Within r²SCAN, from the Fermi surface, LaNi2Ge2 [C2/c, #15] is found to have an average plasma frequency ωp of 3.22 eV.

Ti5Mo3 [C2/m, #12] (pair: Mo Ti) was studied in PET-OMATPES, in a cluster expansion on structures that the potential relaxed and DFT didn't (remark: from a poor fit), where its cluster-expansion ordering energy based on a machine-learned interatomic potential equals 14 meV per atom.

Within r2SCAN, Sc3Se2S2 [R-3m, #166] is found to have a net magnetic moment μ of 0.0 Bohr magnetons per atom.

Sm6OsO12 [R-3, #148] was studied in r2SCAN, where its density equals 7.74 g/cc and its decomposition energy (negative if stable) equals -2 meV per atom.

Within AMSET without the carriers' screening of phonons (r²SCAN's bands fitted to HSE06's, with spin-orbit coupling), CdInSbTe [R3m, #160] is found to have a p-type carrier mobility at 600 K computed with AMSET of 92 cm² V⁻¹ s⁻¹, a maximum p-type power factor at 600 K from AMSET of 16.2 μW/(cm K²), a p-type Seebeck coefficient S (10¹⁹ cm⁻³, 600 K, AMSET) of 295 μV K⁻¹, a dimensionless figure of merit at 600 K, optimized over hole concentration, for an assumed phonon thermal conductivity of 0.57, a hole drift mobility along the second-best axis at T = 600 K from AMSET of 120 cm² V⁻¹ s⁻¹ and an inverse hole lifetime due to polar phonons in the impurity-free crystal at 600 K of 49.4 per ps.

Within HSE06, on the structure from r²SCAN+U, of the electrons alone, at long wavelengths, A-site-ordered perovskite SrCu3Sn4O12 is found to have a refractive index anisotropy (Δn) of 0.000 and an index of refraction of 2.068.

Within r2SCAN, Mg2Zr5O12 [P-1, #2] is found to have an optical dielectric constant calculated with r2SCAN of 4.36.

Ca4ZnO5 [I4, #79] was studied in HSE06, where its net magnetic moment μ equals 0.0 Bohr magnetons per atom.

Within r2SCAN, Ga5Ge [Cmmm, #65] is found to have an E_f of 0.2 eV/atom.

Experimentally, FeNi (P4/mmm) has a volume of 11.49 Å³/atom (diffraction). L10 FeNi [P4/mmm, #123] was studied in r²SCAN, at 300 K with vibrations, where its mean atomic volume at room temperature (r²SCAN, lattice vibrations included) equals 11.30 Å^3/atom.

Within r²SCAN+rVV10, SnO(SO4) [C2/c, #15] is found to have a density of 4.23 g/cc, a decomposition energy (negative if stable) of 30 meV per atom and a cohesive energy (E_coh) of 4.50 eV/atom.

Within r2SCAN, Sc8Se3S4 [C2/m, #12] is found to have a modulus of elasticity in shear of 47 GPa and a Young's modulus E of 119 GPa.

Ta8InC4 [C2/m, #12] was studied in r2SCAN, where its density equals 14.35 g/cc, its decomposition energy (negative if stable) equals 99 meV per atom, its cohesive energy (E_coh) equals 7.97 eV/atom and its total density of states (TDOS) at EF equals 0.42 per eV per atom.

W2B (tungsten hemiboride) [I4/mcm, #140] was studied in G0W0@r²SCAN, where its hot-electron lifetime at 2 eV (G0W0) equals 9.3 fs, its inelastic mean free path of electrons at 2 eV from one-shot GW equals 5.4 nm, its inelastic mean free path of electrons at 5 eV from one-shot GW equals 0.9 nm, its quasihole lifetime at 2 eV from one-shot GW equals 9.4 fs and its G0W0 hole inelastic mean free path at 2 eV equals 4.2 nm.

Within r2SCAN, RbMn2S4 [P2/m, #10] is found to have a maximum local moment m_max of 3.35 μ_B, a magnetic polarization J of 0.02 T, an abs((N_↑ − N_↓)/(N_↑ + N_↓)) at EF of 3 % and an energy of the lowest non-ferromagnetic order relative to the ferromagnetic state of -32 meV per magnetic atom.

ScNbGe [I4/mmm, #139] was studied in PBEsol, where its net magnetic moment μ equals 0.0 Bohr magnetons per atom.